DFT results

compound	space group	case	experimental value	functional	result
tetragonal In1 P1 S4	I-4	-	band gap = 3.44 eV	HSE06@PBE	calculated widest gap near the Fermi level 3.353 eV; calculated gap between filled and empty levels 3.353 eV
CaCu5-type YCo5	-	iron on the cobalt site (6-fold site), Fe doping level: 10%	-	r²SCAN	density of states within about 0.4 eV of the Fermi level 0.926 states/eV per atom; spin polarisation near the Fermi level -71.22 %; net spin moment of the cell 16.48 μB; largest spin moment on one atom 2.755 μB